Calculated properties

rhombohedral AgBiSe2 (R-3m) by PET-MAD-S 1.6 (machine-learned potential) -> volume 24.9 Å³/atom [experiment: volume 24.77 Å³/atom (diffraction)]